lepidocrocite (FeO2H) (Cmcm): calculated and measured properties

Formation energy. Calculations give -1.38 eV/atom with DFT (r2SCAN), -1.433 eV/atom with r²SCAN+U+rVV10 and -1.428 eV/atom with r²SCAN+U. Measurements give -549.6 kJ/mol, or -1.424 eV/atom (formation enthalpy, powder, 298.15 K, acid-solution calorimetry) and -552 kJ/mol, or -1.43 eV/atom (formation enthalpy, lepidocrocite (γ)).

Volume. Calculations give 8.72 Å³/atom with r²SCAN+U+rVV10, 8.7 Å³/atom with DFT (r2SCAN) and 8.8 Å³/atom with r²SCAN+U. Experiment gives 9.26 Å³/atom (diffraction).

Density. Calculations give 4.24 g/cm³ with DFT (r2SCAN), 4.23 g/cm³ with r²SCAN+U+rVV10 and 4.19 g/cm³ with r²SCAN+U. Experiment gives 4.09 g/cm³ (γ, lepidocrocite).